{"compound": "iridium boride IrB", "space_group": "I4_1md", "method": "HSE06", "calculated bandgap [eV]": 0.00}
{"compound": "ordered In0.5Al0.5As0.5Sb0.5", "space_group": "Pmm2", "method": "HSE06", "calculated bandgap [eV]": 0.76}
{"compound": "TiTaAgAl5", "space_group": "P4/mmm", "method": "optB88-vdW", "calculated bandgap [eV]": 0.00}
{"compound": "indium gallium zinc oxide InGaZnO4", "space_group": "R3m", "system": "5 GPa", "method": "GW (G₀W₀@r2SCAN)", "calculated bandgap [eV]": 3.33, "measured": "InGaZnO4 (R-3m) at ambient pressure: band gap = 3.27 eV (powder, optical gap)"}